DFT results

We ran GGA-PBEsol on the (110) surface of rock-salt LuSe (Fm-3m) (3.9 Å film) and found that its density of states within about 0.2 eV of the Fermi level is 0.982 states/eV per atom.
When hexagonal close-packed La(101̄0) (t_film = 12.7 Å) is calculated with GGA-PBEsol, the surface energy is 0.85 J/m2.
When Al₅Mo(101̄0) (P6₃22) (t_film = 8.5 Å) is calculated with GGA-PBEsol, the work function is 4.16 eV.
Experimentally, CuTi (P4/nmm) has a formation enthalpy of -22.2 kJ/mol, or -0.115 eV/atom (powder, calorimetry). When gamma-CuTi is calculated with GGA-PBEsol, the energy of formation is -0.14 eV/atom.
We ran LAK on Ti substituting for Hf in HfIr3 (Pm-3m) (1 in 8) (remark: doubtful: it includes the strain energy of another functional's geometry) and found that its substitution energy is 0.47 eV.
We ran GGA-PBE on WAlAs (I4mm) (remark: doubtful: it includes the strain energy of another functional's geometry) and found that its energy of formation is -0.07 eV/atom.
In experiments on Mn3O4 (I41/amd), a = 5.762, c = 9.439 Å (tetragonal). We ran GGA-PBE on hausmannite (Mn₃O₄) (remark: not the ground state) and found that its lattice constant a is 5.814 Å and its lattice constant c is 9.635 Å.
We ran r²SCAN on a neutral P monovacancy (V_P) in Al₂Ga₂SbPAs₂ (Fmm2) (32-site supercell) and found that its mean outward shift of the defect site's first shell of neighbours is -0.137 Å and its largest shift of a host atom is 0.501 Å.
We ran r²SCAN on Ti₂ZrN₃ (C2/m) and found that its energy of formation is -1.93 eV/atom.
We ran PBE+D3(BJ) on V substituting for Nb in HfNbS4 (P-3m1) (1 in 4) (remark: doubtful) and found that its net spin moment of the cell is 2.402 μB.
We ran MACE-MPA-0 (machine-learned potential) on the (101) surface of CsFe2As2 (I4/mmm) (10.8 Å film) and found that its surface energy is 0.61 J/m2.
When α-Ga₂O₃(0001) (t_film = 6.7 Å) is calculated with GGA-PBEsol, the mean distance to the nearest neighbour is 1.866 Å, the distance between the film's outermost nuclei is 4.505 Å and the shortest distance between two atoms is 1.781 Å.
We ran WC on VTiO₄(100) (P4̄2₁m) (t_film = 6.8 Å) and found that its theoretical band gap is 0.00 eV.
When a (001)-oriented film of CrB (about 7 Å thick, with vanadium in place of the outermost chromium) is calculated with GGA-PBE, the mean distance to the nearest neighbour is 1.953 Å, the height between the outermost atoms is 5.812 Å and the distance from a replaced site to the nearest atom of the rest of the film is 2.139 Å.
When PdTiGe (P6̄2m) is calculated with GGA-PBEsol, the density of states within about 0.2 eV of the Fermi level is 0.490 states/eV per atom.
We ran GGA-PBEsol on neutral Te on the Se site (Te_Se) (6-fold site) in a sheet of Sb₄SSe₂Te₃ (20-site supercell) (remark: doubtful) and found that its electron affinity is 4.14 eV.
When a neutral S monovacancy (V_S) (next to 1 Hf and 2 Sn) in Sn₃HfS₈ (R3̄m) (relative to the pure elements, supercell of 24 atoms) is calculated with DFT-LDA (remark: doubtful: it includes the strain energy of another functional's geometry), the defect formation energy is 1.44 eV.
When Te replacing I (Te_I) in RbCs₃Br₂I₂ (R3̄m) (site fraction 1/8) is calculated with GGA-PBE, the net spin moment of the cell is 1 μB and the largest spin moment on one atom is 0.873 μB.
We ran GGA-PBEsol on a neutral Sb monovacancy (V_Sb) in GaAlIn₂As₃Sb (Pm) (32-site supercell) (remark: doubtful) and found that its net spin moment of the cell is 0.493 μB and its largest spin moment on one atom is 0.071 μB.
When MoW₂ (Fmmm) is calculated with PET-OMAD-S (machine-learned potential), the volume is 15.6 Å³/atom.
In the lab, bulk BiSbSe2Te (tetradymite solid solution, R-3m) shows a band gap of 0.3 eV (77 K, scanning tunneling spectroscopy). When a sheet of BiSbSe2Te (R3m) (3 layers) is calculated with SCAN, the theoretical smallest direct gap is 0.549 eV.
We ran r2SCAN+D3(BJ)+SOC on neutral Zr on the Rh site (Zr_Rh) in RhZr₂ (I4/mcm) (24-atom supercell, Rh-rich conditions) (remark: doubtful: it includes the strain energy of another functional's geometry) and found that its defect formation energy is 3.81 eV.
When a neutral Re vacancy in ReRu (R-3m) (32-atom cell, Re-rich) is calculated with SevenNet-0 (machine-learned potential), the defect formation energy is 2.73 eV.
When bulk CuCl (F-43m) is measured, the band gap is 3.4 eV. When zinc-blende CuCl(110) (t_film = 5.6 Å) is calculated with GGA-PBE, the theoretical smallest direct gap is 1.767 eV.